Calculated properties

## BiInI2Br4 (P1), sheet, 3 layers
rVV10 results
calculated Eg (direct): 2.008 eV

## ordered K0.5Na0.5LiTe (110) (Pmma), thickness t = 9.3 Å
HSE06 hybrid DFT results
calculated Eg (direct): 2.821 eV

## wurtzite InP (10-10), thickness t = 14.4 Å
HSE06 hybrid DFT results
calculated Eg (direct): 1.721 eV
measured: InP (P63mc): band gap = 1.42 eV (nanostructure, 300 K, photoluminescence)

## rhombohedral Bi2Se3 (R-3m)
HSE06@PBE results
calculated Eg (direct): 0.521 eV
measured: optical gap = 0.29 eV (295 K, onset of interband absorption in infrared transmittance)

## In3AlAs4 (Cm)
GLLB-SC results
calculated Eg (direct): 0.950 eV

## ordered Cd0.5Zn0.5Se (11-20) (P3m1), thickness t = 12.4 Å
DFT (PBE) results
calculated Eg (direct): 1.487 eV
measured: bulk Cd0.5Zn0.5Se (alloy, F-43m): band gap = 2.1 eV (experimental value quoted from Adachi's 2009 compilation)

## ordered Ge0.75Sn0.25 (10-10) (P-3m1), H-terminated 10.8 Å slab
HSE06 hybrid DFT results
calculated Eg (direct): 0.962 eV

## W4S3O5 (Cm), 2D form, number of layers: 1
HSEsol results
calculated Eg (direct): 2.557 eV

## theta-Al2O3 (001), thickness t = 21.7 Å
PBE+D3 results
calculated Eg (direct): 3.075 eV
measured: bulk Al2O3 (α (sapphire), R-3c): band gap = 8.8 eV

## SnPtS4 (P2/m), 2D form, 2L
DFT-LDA results
calculated Eg (direct): 1.312 eV

## Ge5Si (100) (Imm2), H-terminated 4.0 Å slab
DFT (PBEsol) results
calculated Eg (direct): 2.026 eV

## In2Al2BAs5 (010) (Cm), thickness t = 7.9 Å
HSE06@PBE results
calculated Eg (direct): 1.469 eV

## rutile GeO2 (100) (P42/mnm), thickness t = 4.5 Å
WC results
calculated Eg (direct): 2.570 eV
measured: bulk GeO2 (rutile, P42/mnm): band gap = 4.68 eV

## RbSbF6 (11-20) (R-3), thickness t = 15.5 Å
DFT (PBEsol) results
calculated Eg (direct): 5.089 eV

## ordered In0.4Ga0.4Al0.2P (11-20) (R3m), thickness t = 8.0 Å
r2SCAN meta-GGA results
calculated Eg (direct): 1.950 eV

## tetragonal HfO2 (100), thickness t = 5.3 Å
HSE06@PBE results
calculated Eg (direct): 4.237 eV
measured: bulk HfO2 (phase not stated): smallest direct gap = 5.9 eV